Calculated properties

PBE predicts that ZnV2O6 in I4/mmm has a net magnetic moment μ of 0.00 Bohr magnetons per atom.

r2SCAN+rVV10 predicts that FeO4RbV in I-4, #82 has a cell volume per atom of 17.6 Å³ per atom.

r²SCAN predicts that F3ORu in C2, #5 has a largest altermagnetic splitting between spin-up and spin-down bands of 0.26 eV, an average AM spin splitting of 0.061 eV and an E(lowest non-altermagnetic order) − E(lowest altermagnetic order) of 9.1 meV per magnetic atom.

r2SCAN+U predicts that CrHMnO4 in P21, #4 has a cell volume per atom of 8.4 Å³ per atom.

r²SCAN predicts that La4GdS4Cl in C2/m has a theoretical energy gap of 0.00 eV.

HSE06 predicts that Na3AsS4 in P-421c has a theoretical E_g^dir of 2.70 eV.

r2SCAN+rVV10 predicts that CsCo2NbO6 in C2/m has a theoretical energy gap of 1.79 eV.

r2SCAN+rVV10 predicts that Cs2OsO4Br2 in P1 has a cell volume per atom of 29.7 Å³ per atom.

r²SCAN predicts that tetragonal AsH2O4Rb has a ΔE_f of -1.46 eV/atom.

PBE gives As2KNiV in I-4m2, #119 a theoretical density of 4.64 g/cm³, a formation energy with respect to competing phases of -30 meV per atom, a cohesive energy of 3.87 eV/atom and a Fermi-level density of states of 0.59 per eV per atom.

r2SCAN+U predicts that FeMg2O6Ta in R3, #146 has a theoretical density of 5.98 g/cm³ and a formation energy with respect to competing phases of 26 meV per atom.

r²SCAN predicts that CuLiO2 in Fd-3m, #227 has a ΔE_f of -1.26 eV/atom.

r²SCAN predicts that As7Fe3Na2Ni9 in P-6, #174 has a ΔE_f of -0.26 eV/atom.

HSE06 predicts that MgPd3S6 in C2/m has a theoretical E_g^dir of 1.23 eV.

r2SCAN+U+rVV10 predicts that AgCl6Fe in P-1, #2 has a ΔE_f of -0.64 eV/atom.

r2SCAN+rVV10 predicts that Cs4O12RaU3 in Cm, #8 (ISPIN = 1) has a cell volume per atom of 20.5 Å³ per atom.

a fit to the RPA's screening (on r2SCAN's bands) predicts that BeNaP in P4/nmm, #129 has a range-separation parameter of 1.20 Å⁻¹.

r2SCAN+U gives MnSiO4 in Cmmm a bulk modulus B_0 of 281 GPa.

r²SCAN predicts that TlAlF4 in P2/c has a net magnetic moment μ of 0.00 Bohr magnetons per atom.

PBEsol+DMFT at 600 K predicts that Ca2FeHg2O5 in C2/m, #12 (double counting: following, kelvin: 600) has a magnetic-ion PDOS normalized to the total DOS at the poorer DMFT gap edge (0 when the gap is absent or determined by a wide band) of 0.0 %.

r²SCAN predicts that CuGeY in P63/mmc, #194 (element: H) has a mean binding energy of hydrogen in the interstices of 0.10 eV/atom, a volume expansion upon H insertion of 2.9 %, a moles of H atoms taken up per mole of host formula units of 1, an energy of the H-filled structure relative to competing phases of 70 meV per atom and an absolute value of the volume change per inserted hydrogen atom of 1.7 Å3.

r²SCAN predicts that O4ReRu in I41md, #109 has a ΔE_f of -1.39 eV/atom.

r2SCAN+U predicts that F8FeSc in Fm-3m, #225 has a ΔE_f of -2.60 eV/atom.

PBEsol+DMFT at 600 K predicts that O4V2Zn in I41/a, #88 (double counting: following, kelvin: 600) has a magnetic-ion contribution to the states at the poorer edge of that gap of 87 %.

r²SCAN predicts that CNTa2 in R3m, #160 has a rigidity modulus of 174.6 GPa and a Young's modulus of 446 GPa.

r²SCAN predicts that K2Lu2MnO5 in R3m, #160 has a ΔE_f of -2.79 eV/atom.

r2SCAN+rVV10 gives pyroxene-type BiGaO3 a cell volume per atom of 13.7 Å³ per atom.

r²SCAN gives BeMgO4Si in I-4, #82 a ΔE_f of -2.94 eV/atom.

Measurements on MnO3Pr (Pnma) find a band gap of 1.0 eV (perovskite, 30 K, pump-probe reflectance action spectrum). HSE06 predicts that perovskite MnO3Pr (remark: 4f levels left out) has a Heyd–Scuseria–Ernzerhof (HSE06) energy gap E_g of 1.31 eV.

r²SCAN predicts that La2Al3I12Br3 in C2 has a net magnetic moment μ of 0.00 Bohr magnetons per atom.

r²SCAN gives URuB in Pnma a ΔE_f of -0.29 eV/atom.

PBEsol predicts that Ba3O6Tm2 in R-3c, #167 has a Hubbard-I promotion energy of an f electron into empty conduction states of 5.1 eV.